First-principles data

According to r²SCAN, ThNi8Si4B (I4/mcm) has a magnetization M of 0.0 μ_B/atom.

According to GGA-PBE, Cs<sub>2</sub>CrSe<sub>2</sub> (Ibam) has a ΔH<sub>f</sub> of -0.8 eV atom⁻¹.

According to r²SCAN+rVV10, copper(I) bromide (CuBr) (P6<sub>3</sub>/mmc) has a magnetization M of 0.0 μ_B/atom.

At the r²SCAN level, niobium dioxide (NbO<sub>2</sub>) (P6<sub>3</sub>/mmc) (no spin) shows a computed band gap E<sub>g</sub> of 0.0 eV. As measured, NbO2 (I41/a) has a band gap of 0.88 eV.

According to GGA-PBE, SnSe2 (I4/mcm) has a theoretical density of 5.83 g/cc, a formation energy ΔE<sub>cp</sub> relative to the most competing phases of 123 meV atom⁻¹, an atomization energy per atom of 3.02 eV atom⁻¹ and a Fermi-level density of states of 0.06 per eV per atom. In the lab, SnSe2 (P-3m1) shows a cohesive energy of 3.03 eV per atom (heats of formation). In the lab, SnSe2 (trigonal, P-3m1) shows a density of 6.01 g/cm³.

According to r²SCAN, LuRuB2 (Pnma) has a mean atomic volume of 12 Å³/atom. In experiments on it, the volume is 11.93 Å³/atom (diffraction).

According to r²SCAN, Cs<sub>3</sub>Cu<sub>6</sub>O<sub>8</sub> (P2/m) has a ΔH<sub>f</sub> of -0.9 eV atom⁻¹.

According to r²SCAN+U, LiCoP<sub>3</sub>O<sub>9</sub> (P1) has a theoretical density of 3.24 g/cc and a formation energy ΔE<sub>cp</sub> relative to the most competing phases of 6 meV atom⁻¹.

At the r²SCAN+rVV10 level, K<sub>5</sub>CuO<sub>2</sub>Te (P4/mmm) shows a ΔH<sub>f</sub> of -1.2 eV atom⁻¹.

According to r²SCAN+rVV10, potassium dicyanamide (KC<sub>2</sub>N<sub>3</sub>) (P-62m) has a mean atomic volume of 13 Å³/atom. Measurements on KC2N3 (P21/c) find a volume of 15.18 Å³/atom (diffraction).

According to r²SCAN, Zr<sub>5</sub>SiSb<sub>3</sub> (P6<sub>3</sub>/mcm) has a theoretical density of 7.47 g/cc, a formation energy ΔE<sub>cp</sub> relative to the most competing phases of -19 meV atom⁻¹, an atomization energy per atom of 5.42 eV atom⁻¹ and a Fermi-level density of states of 0.42 per eV per atom.

At the HSE level, Na<sub>2</sub>CdSiS<sub>4</sub> (Pmn2<sub>1</sub>) shows a computed band gap E<sub>g</sub> of 3.2 eV.

At the r²SCAN level, MnCuSn (P63mc) shows a ΔH<sub>f</sub> of 0.0 eV atom⁻¹.

According to r²SCAN+D4, HgC<sub>2</sub>H<sub>6</sub> (P2<sub>1</sub>/c) has a crystal lattice energy of 50.1 kJ/mol.

According to r²SCAN+D4, sulfur hexachloride (SCl<sub>6</sub>) (I-4) has a ΔH<sub>f</sub> of -0.3 eV atom⁻¹.

According to evGW0 from r²SCAN, KLiBeF4 (P63) has a smallest direct gap from eigenvalue self-consistent GW0 of 12.82 eV.

According to GGA-PBE, Cs2PdI6 (I4/mmm) has a ΔH<sub>f</sub> of -0.8 eV atom⁻¹.

According to GGA-PBE, tetragonal ErB2C2 (P4/mbm, No. 127) (remark: 4f moments left out) has a magnetization M of 0.0 μ_B/atom.

At the GGA-PBE level, La<sub>2</sub>Co<sub>3</sub> (Cmce) shows a maximum atomic magnetic moment μ<sub>max</sub> of 1.09 μ_B, a magnetisation μ<sub>0M</sub> of 0.00 T, a modulus of the electron spin polarization P(E<sub>F</sub>) of 0.0 % and an energy change from FM to the most stable non-FM ordering of -12 meV per magnetic atom. Experimentally, La2Co3 (Cmce) has an ordered moment of 0.35 μB (powder, for Co, neutron diffraction).

According to r²SCAN+U, MnF4 (I-42m) has a mean atomic volume of 13 Å³/atom.

At the GGA-PBE level, LaPd<sub>3</sub>Be (Pm-3m) shows a ΔH<sub>f</sub> of -0.6 eV atom⁻¹.

According to r²SCAN+rVV10, Li<sub>2</sub>EuIn<sub>2</sub>Ge<sub>2</sub> (R-3m) (remark: the magnetic order is undecided) has a magnetization M of 0.0 μ_B/atom.

At the r²SCAN level, Pd<sub>6</sub>PtCd<sub>2</sub>Tl (Cmmm) (no spin) shows a rigidity modulus of 34 GPa and an elastic modulus (E) of 95 GPa.

According to r²SCAN+rVV10, NiRuF<sub>6</sub> (R-3) has a maximum atomic magnetic moment μ<sub>max</sub> of 1.68 μ_B, a magnetisation μ<sub>0M</sub> of 0.00 T and an energy change from FM to the most stable non-FM ordering of -20 meV per magnetic atom.